DFT results

Task: estimate the r²SCAN result for Cs₂GaAlH₄ [P2₁/m].
Answer: volume 23.2 Å³/atom

Task: estimate the r²SCAN+U result for brownmillerite Sr₂Fe₂O₅ [Ima2].
Answer: theoretical least direct gap 2.31 eV
When Sr2Fe2O5 (Ima2) is measured, the band gap is 2.0 eV (film, optical transmission edge).

Q: What does r²SCAN+rVV10 give for KNaSe [P4/nmm]?
A: The net moment is 0.00 μB/atom.

Task: estimate the r²SCAN+U result for Li₃FeAl₂O₆ [C2/m] (remark: the magnetic order is undecided).
Answer: net moment 0.00 μB/atom

Task: estimate the G0W0 with the Bethe-Salpeter equation (from r²SCAN) result for quartz-type BPO₄ [P3₁21] (remark: estimated for the indirect exciton, with the direct one at 10.12 eV).
Answer: theoretical optical gap by G0W0 and the Bethe-Salpeter equation 9.98 eV

Q: What does r²SCAN give for Rb₃Bi₂Br₉ [R3]?
A: The net moment is 0.00 μB/atom.

Task: estimate the r²SCAN result for CaSnSe₂ [R-3m].
Answer: energy of formation -1.32 eV/atom

Q: What does r²SCAN+rVV10 give for NaSrGdCl₆ [P3]?
A: The density is 3.82 g/cm³, the energy above competing phases is -2 meV/atom and the cohesive energy is 4.35 eV/atom.

Task: estimate the r²SCAN+rVV10 result for BaSiS₃ [P2₁2₁2₁].
Answer: volume 25.5 Å³/atom

Q: What does r²SCAN+D4 give for RhTeI [F-43m]?
A: The net moment is 0.00 μB/atom.

Q: What does r²SCAN give for Li₂Hg₃ZnO₄ [Pmm2]?
A: The density is 7.44 g/cm³, the energy above competing phases is 76 meV/atom and the cohesive energy is 2.81 eV/atom.

Task: estimate the r²SCAN result for LiReO₄ [I-4].
Answer: electronic permittivity by r2SCAN 2.08

Q: What does r²SCAN give for LaIr3PbB [P6/mmm]?
A: The shear modulus is 50 GPa and the Young's modulus is 137 GPa.

Task: estimate the r²SCAN+U result for Ba₂V₃O₉·H₂O [Cm] (remark: the magnetic order is undecided).
Answer: largest atomic moment 0.71 μB, magnetisation 0.05 T and lead of parallel spins over the best other order 0.0 meV per magnetic atom

Q: What does HSE06 give for NaLu₂HF₆ [Cm]?
A: The theoretical least direct gap is 7.51 eV.

Task: estimate the a fit to the RPA's screening (on r²SCAN's bands) result for Al₃PSe₃ [C222₁].
Answer: inverse range of the screening 1.19 Å⁻¹